TaIrSi (F-43m), -4.5% [111] uniaxial strain, lateral dimensions fixed by PET-MAD-S 1.6 (machine-learned potential) -> strain energy per atom 41.70 meV atom⁻¹, axial stress under uniaxial loading (tensile positive) -17.82 GPa
NaRbBi<sub>2</sub>S<sub>4</sub> (C2) by hybrid DFT (HSE06) -> calculated smallest direct gap 2.392 eV
AlBNP (Pmm2), +1.2% uniaxial strain along [001] by rSCAN -> D(E) averaged from about 0.2 eV below to about 0.2 eV above E<sub>F</sub> 0.159 states/eV per atom, Fermi-surface average of v<sub>F</sub> 8.539 10⁵ m/s
Al<sub>4</sub>AsS<sub>3</sub> (I4/mmm) by optPBE-vdW (remark: without LO-TO splitting) -> highest phonon wavenumber at q = 0 (without LO–TO splitting) 265 cm-1
Sr<sub>4</sub>SSe<sub>3</sub> (P4/mmm) by DFT-PBEsol -> lowest Γ-point phonon frequency excluding acoustic modes (imaginary reported as negative) 50.02 cm-1
Mg<sub>3</sub>BN<sub>3</sub> (P4/mmm), +1.2% [001] uniaxial strain by DFT (r2SCAN) (remark: without LO-TO splitting) -> highest phonon wavenumber at q = 0 (without LO–TO splitting) 1767 cm-1
CdO (I4/m) by DFT-PBEsol (remark: without LO-TO splitting) -> highest phonon wavenumber at q = 0 (without LO–TO splitting) 540 cm-1 [measured: CdO (rocksalt, Fm-3m): highest zone-centre phonon = 262 cm⁻¹ (infrared measurements)]
tungstenite (WS<sub>2</sub>) (P6<sub>3</sub>/mmc), [11-20], [0001] shear strain component = +3.38% by r2SCAN+D3(BJ) -> strain energy per atom 1.053 meV atom⁻¹, τ<sub>shear</sub> 0.535 GPa
BaInAlGe2 (P3m1) by HISS (remark: without LO-TO splitting) -> highest phonon wavenumber at q = 0 (without LO–TO splitting) 268 cm-1
Zr<sub>2</sub>Hf<sub>3</sub>Ir (R-3m) by MACE-MPA-0 (machine-learned potential) -> E<sub>form</sub> -0.36 eV atom⁻¹
LiZn<sub>2</sub>GaO<sub>4</sub> (I-42m) by DFT (r2SCAN) -> average electron effective mass 0.30 m0
PdNiO<sub>2</sub> (R-3m), (0001) plane strained biaxially by +1% by DFT (r2SCAN) (remark: without LO-TO splitting) -> highest phonon wavenumber at q = 0 (without LO–TO splitting) 628 cm-1